- chalcopyrite CuBSe2 in I-42d: r2SCANh calculated band-gap energy 2.32 eV
- SiSe2 in C2/c: BEEF-vdW calculated band-gap energy 0.92 eV [experiment: SiSe2 (phase not stated): band gap = 2.4 eV]
- ordered ZnGa$_{0.5}$Al$_{0.5}$ in C2/m, no. 12, (001) plane strained biaxially by -1.2%: hybrid DFT (HSE06) (remark: doubtful: it relaxed to a cell whose proportions differ from the given one's by over 8%) calculated band-gap energy 0.00 eV
- CdZn2SeTe2 in P3m1: TPSSh calculated band-gap energy 0.91 eV
- W$_{2}$CrTe$_{4}$Se$_{2}$ in P3m1, no. 156, (0001)-layered antiferromagnetic order: rev-vdW-DF2 calculated band-gap energy 0.00 eV
- post-aragonite calcium carbonate, pressurized to 2 GPa: DD-RSH-CAM calculated band-gap energy 8.70 eV
- Lu$_{3}$Cu$_{3}$SeS$_{5}$ in P31m, no. 157, strained +3% in shear between [1$\bar{1}$00] and [11$\bar{2}$0]: r2SCAN+D4 calculated band-gap energy 1.54 eV
- KSnSb in P6$_{3}$mc, no. 186: HSE06@PBE calculated band-gap energy 0.50 eV [experiment: optical gap = 0.54 eV (from a Tauc plot for an indirect gap, at an unstated temperature, by diffuse reflectance)]
- InBi (indium bismuthide) in P$\bar{6}$m2, no. 187, +2% uniaxial strain parallel to [0001]: hybrid DFT (HSE06) (remark: doubtful: it relaxed to a cell whose proportions differ from the given one's by over 8%) calculated band-gap energy 0.00 eV
- BaIrIn$_{2}$ in Cmcm, no. 63: hybrid DFT (HSE06) calculated band-gap energy 0.00 eV
- ScAl$_{3}$BN$_{5}$ in Cm, no. 8, in the GaAl$_{3}$BN$_{5}$ lattice: hybrid DFT (HSE06) calculated band-gap energy 3.53 eV
- SbSe$_{2}$ in C2/m, no. 12: GW (G0W0@r2SCAN) calculated band-gap energy 1.18 eV
- Be3HgZn3S7 in R3m: r2SCAN+rVV10 calculated band-gap energy 1.78 eV
- Ni$_{3}$Au$_{3}$Ga$_{2}$ in Pmmm, no. 47: SOGGA11 calculated band-gap energy 0.00 eV
- ordered LiHf$_{0.5}$Zr$_{1.5}$N$_{3}$ in Cm, no. 8: r2SCAN+rVV10 calculated band-gap energy 2.20 eV
- UH₂O₄ in No. 64, +1% biaxial strain in the (100) plane: DSH calculated band-gap energy 6.04 eV